Crystal	Space group	Case	expt.	Theory	Remark	Result
V3Se4	P-1	+1.5% uniaxial strain along [001]	unstrained V3Se4 (C2/m): volume = 18.24 Å³/atom (diffraction)	DFT-PBEsol	-	atomic volume 17 Å³ per atom
triclinic C22H12Te4	P-1, no. 2	-	-	rVV10	without LO-TO splitting	highest optical phonon frequency at Γ 3111 cm^-1
triclinic Sn2SiGe3Se12	P1, no. 1	-	-	DFT-r2SCAN	-	E_f -0.3 eV/atom
orthorhombic NiLi4N2	Immm, no. 71	-	-	PBEsol+SOC	not the ground state	total magnetic moment per atom 0.3 μB per atom
Al4N3P	R3m	-	-	DFT-r2SCAN	-	E_f -1.2 eV/atom
monoclinic ReSnSe4	P2/m, no. 10	-	-	rev-vdW-DF2	-	atomic volume 23 Å³ per atom
rhombohedral NbBaP2	R-3m, no. 166	-	-	DFT-PBEsol	without LO-TO splitting	highest optical phonon frequency at Γ 347 cm^-1
monoclinic C12H8AgN5Se3	C2, no. 5	-	-	HSE06+D3(BJ)	-	theoretical bandgap energy 1.3 eV
TiCo	Pm-3m	-3.6% uniaxial strain along [111]	-	DFT-r2SCAN	doubtful	total magnetic moment per atom 0.4 μB per atom
cubic ZnMgC	F-43m, no. 216	-	-	DFT-r2SCAN	-	absorption edge at α = 10 μm⁻¹ 2.547 eV; reflectance (589 nm) 28.68 %; n at 589 nm 3.273; k at 589 nm 0.312; n at 193 nm 2.252; k at 193 nm 2.368
monoclinic Pd2Ba3P4	C2/m, no. 12	-	-	PET-OMat-S (machine-learned potential)	-	polycrystalline shear modulus in the Voigt-Reuss-Hill approximation 35.82 GPa; polycrystalline Young's modulus (Hill) 90.36 GPa; ν_H 0.261; speed of sound (longitudinal, polycrystalline) 4.421 km/s; S-wave velocity of the polycrystalline material 2.513 km/s; Debye temperature derived from elastic moduli 286.9 K
Ruddlesden-Popper ZrBa2O4	I4/mmm, no. 139	strained +1.5% in shear between [001] and [100]	-	DFT-PBEsol	-	energy relative to the unstrained structure 0.524 meV per atom; shear stress 0.671 GPa
monoclinic Mg2Be4SeTe5	Cm, no. 8	-	-	BEEF-vdW	doubtful	electron band mass 0.41 mₑ
monoclinic WYAs3	P21/m, no. 11	-	-	MVS	-	50th-percentile optical transition energy 1.463 eV
triclinic C4H12Br6O4Ta2	P-1, no. 2	at 1 GPa	-	HSE06+D3(BJ)	-	lowest zone-centre optic mode frequency (negative when imaginary) 31.90 cm^-1
Li5SbO5	C2/m	-	-	PBEsol+D3(BJ)	-	theoretical bandgap energy 3.3 eV